{"formula": "Mg2CdHg4S7", "sg": "R3m, #160", "case": "+1% biaxial strain in the (0001) plane", "xc": "HSE06", "calculated band gap [eV]": 1.1}
{"formula": "Ga3P2Sb", "sg": "P-4m2, #115", "xc": "PBEsol", "remark": "without LO-TO splitting", "highest zone-center phonon [cm⁻¹]": 355, "measured": "Ga3P2Sb (alloy, F-43m): highest zone-centre phonon = 335 cm⁻¹ (film, Raman scattering)"}
{"formula": "Ba3CaZn4Ge4", "sg": "C2/m, #12", "xc": "PET-OMat-S (machine-learned potential)", "bulk modulus [GPa]": 41}
{"formula": "HfTaN", "sg": "P4/nmm, #129", "xc": "HSE06", "density of states within about 0.4 eV of the Fermi level [states/eV per atom]": 0.334}